We ran PBEsol+U on alpha-MnSO4 and found that its net spin moment is 0.83 μ_B/atom.
When intermetallic Co4Pd3Ni3 (P3m1) (ε_[11-20] = -1%, uniaxial) is calculated with HISS, the net spin moment is 1.06 μ_B/atom.
We ran hybrid DFT (HSE06) on palladium platinum manganese telluride (PdPtMnTe6) (P312) and found that its net spin moment is 0.37 μ_B/atom.
We ran TASK on Ba4NiSbO8 (Cmmm) and found that its net spin moment is 0.07 μ_B/atom.
When intermetallic Fe3Sn2 (R-3m) (pressure: 3 GPa) is calculated with mBEEF, the net spin moment is 1.34 μ_B/atom. Experimentally, Fe3Sn2 (R-3m) has a net moment of 1.26 μB/atom (roughly, at 5 K, by magnetometry, on a single crystal).
We ran vdW-DF-C09 on copper fluoride (CuF3) (C2/m) (remark: doubtful: the run may have ended in a false, metastable or unconverged electronic or spin state) and found that its net spin moment is 0.00 μ_B/atom.
We ran DFT (r2SCAN) on iron nickel palladium antimonide (FeNi4PdSb) (P4/mmm) (keeping the FePt4PdSb lattice) (remark: doubtful) and found that its net spin moment is 0.00 μ_B/atom.
When CuSiO3 (R-3) is calculated with PBEsol+SOC, the net spin moment is 0.20 μ_B/atom.
When hafnium vanadium sulfide (HfVS4) (C2/m) (keeping the HfSnS4 lattice) is calculated with r2SCAN+D3(BJ), the net spin moment is 0.17 μ_B/atom.
When sodium plutonium chloride (Na2PuCl6) (C2/m) is calculated with PBEsol+U+D4, the net spin moment is 0.44 μ_B/atom.
When Co3Ru (P-6m2) is calculated with mBEEF, the net spin moment is 1.24 μ_B/atom.
When intermetallic FeAu7 (I4/mmm) is calculated with hybrid DFT (HSE06), the net spin moment is 0.00 μ_B/atom.
When CoCuAs (P4/nmm) is calculated with DFT (r2SCAN), the net spin moment is 0.19 μ_B/atom.
We ran DFT (LDA) on hexagonal Fe3Ge and found that its net spin moment is 1.16 μ_B/atom. When it is measured, the saturation moment per atom is 1.65 μB (ε (hexagonal)).
When Pd9Ni2Au (P4/mmm) is calculated with DFT (r2SCAN), the net spin moment is 0.39 μ_B/atom.
We ran mBEEF on rubidium ruthenium oxide (Rb4RuO4) (C2/m) and found that its net spin moment is 0.22 μ_B/atom.
When cesium nickel bromide (CsNiBr3) (P6_3/mmc) is calculated with DFT (r2SCAN), the net spin moment is 0.40 μ_B/atom.
We ran DFT (r2SCAN) on Co2NiSi2 (P3m1) and found that its net spin moment is 0.30 μ_B/atom.
We ran DFT (r2SCAN) on intermetallic MnFeCo3Ni3 (Cmmm) and found that its net spin moment is 1.70 μ_B/atom.
We ran DFT (r2SCAN) on intermetallic Cr3Hf4 (I4/mmm) and found that its net spin moment is 0.49 μ_B/atom.
When cubic Laves phase YCo2 (Fd-3m) is calculated with mBEEF, the net spin moment is 0.60 μ_B/atom. When YCo2 (amorphous) is measured, the saturation moment per atom is 1.07 μB (per Co atom, extrapolated to 0 K).
We ran DFT (r2SCAN) on FePd2PtNi4 (P2/m) and found that its net spin moment is 0.94 μ_B/atom.
When intermetallic Cr3Au5 (Cmmm) ((001) in-plane biaxial strain of +3%) is calculated with vdW-DF2 (remark: not the ground state), the net spin moment is 1.50 μ_B/atom.
When cesium rubidium manganese fluoride (CsRbMnF5) (Pmmm) is calculated with DFT (PBEsol), the net spin moment is 0.50 μ_B/atom.
When Heusler FeCo2In is calculated with SCAN, the net spin moment is 1.38 μ_B/atom.
When Ir2Co3PtAl2 (Pmmm) (+1% biaxial strain in the (001) plane) is calculated with DFT (PBEsol), the net spin moment is 0.58 μ_B/atom.
We ran DFT (PBEsol) on SmNiO3 (Pm-3m) (started as Pm-3m) and found that its net spin moment is 0.94 μ_B/atom.
When intermetallic LaMnIn5 (P4/mmm) ((100) in-plane biaxial strain of -1%) is calculated with DFT (PBEsol), the net spin moment is 0.37 μ_B/atom.
We ran DFT (r2SCAN) on Cs3RbIr2Cl2Br10 (Pmm2) (at 2 GPa) and found that its net spin moment is 0.11 μ_B/atom.
We ran TASK on copper manganese oxide (CuMnO2) (P-1) and found that its net spin moment is 0.00 μ_B/atom.
We ran hybrid DFT (HSE06) on CoRuAl (P3m1) and found that its net spin moment is 0.89 μ_B/atom.
We ran hybrid DFT (HSE06) on intermetallic CoMn (P4/mmm) and found that its net spin moment is 0.89 μ_B/atom.